First-principles data

## Pd2Sn3 in P-3m1
WC results
volume: 21 Å3/atom

## CaTlSbBr2Cl4 in C2, +1.5% uniaxial strain along [001]
DFT-r2SCAN results
volume: 34 Å3/atom

## Ti3CoIr2Al6 in Cmmm
OFR2 results
volume: 14 Å3/atom

## cadmium diarsenide (CdAs2) in I4122
DFT (LDA) results
volume: 24 Å3/atom

## A15 V3Si in Pm-3n
HISS results
volume: 13 Å3/atom
experiment: volume = 13.03 Å³/atom (diffraction)

## Ru2CoAl4 in R-3m
r2SCAN+rVV10 results
volume: 14 Å3/atom

## HfWTi2Si4 in Pm
DFT-HSE06 results
volume: 15 Å3/atom

## Sc2AuIn in P4/mmm, P = 2 GPa
DFT-PBEsol results
volume: 20 Å3/atom

## Cd4ZnS2Te3 in R3m
DFT-PBEsol results
volume: 29 Å3/atom

## SmBi2O4Cl in P4/mmm
PBEsol+D3(BJ)+U results
remark: doubtful: the cell isn't fully relaxed
volume: 16 Å3/atom
experiment: volume = 16.90 Å³/atom (diffraction)

## Mg2SnGeO6 in R3
DFT-HSE06 results
volume: 10 Å3/atom

## CdAgRhH6 in F-43m
PET-OMAD-S (machine-learned potential) results
volume: 9 Å3/atom

## Sc2GeS in R-3m
r2SCAN+SOC results
volume: 19 Å3/atom

## AlTe in I4/mcm
DFT-r2SCAN results
volume: 29 Å3/atom

## BaMgPdCd in R3m
HSEsol results
volume: 28 Å3/atom

## VRhGe in F-43m
DFT-PBEsol results
volume: 16 Å3/atom

## SrGeSb2O8 in C2/m
DFT-HSE06 results
volume: 15 Å3/atom

## BaPdPt2O6 in Cmmm
DFT-r2SCAN results
volume: 13 Å3/atom

## ordered Ga0.5Al0.5P in P-4m2, ε_[100] = -1.5%, uniaxial
GFN1-xTB (tight binding) results
volume: 22 Å3/atom

## CdZnSeTe in I212121, at 6 GPa
Stillinger-Weber (force field) results
volume: 26 Å3/atom

## Ni5SiAs in P4/mmm
PET-OMat-S (machine-learned potential) results
volume: 12 Å3/atom

## Ba2Nb2O7 in C2/m
r2SCAN+D3(BJ) results
volume: 20 Å3/atom

## Li2YSbSe4 in P2/m
DFT-PBEsol results
volume: 22 Å3/atom

## BaPt2As in I-42d, -1% uniaxial strain along [110]
DFT-PBEsol results
volume: 27 Å3/atom